DFT results

| formula | space group | system | method | remark | volume [Å³ per atom] | observed |
|---|---|---|---|---|---|---|
| hexagonal CrSi₂ (chromium disilicide) | P6₄22, no. 181 | +2.4% uniaxial strain along [0001] | PET-MAD-S 1.6 (machine-learned potential) | - | 11.8 | unstrained CrSi2 (P6422): volume = 12.02 Å³/atom (diffraction) |
| tetragonal tin cadmium oxide SnCdO₂ | P4mm, no. 99 | at 4 GPa | LDA | doubtful: it relaxed to a cell whose proportions differ from the given one's by over 8% | 14.5 | - |
| tetragonal sodium tin antimonide NaSnSb | P4/nmm, no. 129 | - | revTPSS | - | 32.6 | - |
| Pb2ZrSnO6 | P4/mmm | - | SevenNet-l3i5 (machine-learned potential) | - | 14.5 | - |